First-principles data

Sn4CuNi2 (R-3m)
functional: PBEsol
volume per atom: 18 A^3/atom

ZnSrBaSeO6 (F-43m)
functional: PBEsol
volume per atom: 12 A^3/atom

L10 RhTi
functional: MACE-MPA-0 (machine-learned potential)
volume per atom: 15 A^3/atom
experiment: volume = 14.95 Å³/atom (diffraction)

ZnBeMg4S4Se2 (Amm2)
functional: PBEsol
volume per atom: 17 A^3/atom

Ni2Cu3CoMn2 (Fmmm)
functional: PET-OMat-S (machine-learned potential)
volume per atom: 12 A^3/atom

LaScAs2Te2 (Pmn21)
functional: PBEsol
volume per atom: 25 A^3/atom

ordered Ta0.5Nb1.5Au (Imma)
functional: r²SCAN
volume per atom: 18 A^3/atom

Al5As3Se3 (Pmm2)
functional: WC
volume per atom: 24 A^3/atom

Zn2Pt2Ti (C2/m)
functional: PET-OMat-S (machine-learned potential)
volume per atom: 15 A^3/atom

NiCuSrP2 (I-4m2)
functional: SevenNet-l3i5 (machine-learned potential)
volume per atom: 16 A^3/atom

Au3Sb2 (Pbam)
functional: MACE-MPA-0 (machine-learned potential)
remark: doubtful: it relaxed to a cell whose proportions differ from the given one's by over 8%
volume per atom: 26 A^3/atom

MgHgS2 (R-3m)
functional: PBEsol
volume per atom: 24 A^3/atom

W3TaN4 (P-6m2)
functional: r²SCAN
volume per atom: 10 A^3/atom

TiIr2In (P4/mmm)
functional: r2SCAN+rVV10
volume per atom: 16 A^3/atom

Sn3In2AlIr4 (P2/m)
functional: r²SCAN
volume per atom: 19 A^3/atom

In3Cs2 (I4/mmm)
functional: PBEsol
volume per atom: 39 A^3/atom
experiment: In3Cs2 (I-4m2): volume = 39.42 Å³/atom (diffraction)

Mo2CuYO8 (P-1)
functional: r²SCAN
volume per atom: 13 A^3/atom
experiment: Mo2CuYO8 (Pbca): volume = 14.91 Å³/atom (diffraction)

ordered LaAl0.75In0.25Se2 (Cm)
functional: PET-OMat-S (machine-learned potential)
volume per atom: 26 A^3/atom

AlCu2 (Cmcm)
functional: r²SCAN
volume per atom: 12 A^3/atom

Hf3ZrRh2 (P4/mmm)
functional: PET-OMAD-S (machine-learned potential)
volume per atom: 18 A^3/atom

Sr4MgIn3 (R-3m)
functional: PBEsol
volume per atom: 33 A^3/atom

InAlCuAuTe4 (C2)
functional: PET-OMat-S (machine-learned potential)
volume per atom: 31 A^3/atom

Co5BSi2 (I4/mcm)
functional: r²SCAN
volume per atom: 10 A^3/atom

Hg2AgBSe4 (I-4)
functional: LDA
volume per atom: 23 A^3/atom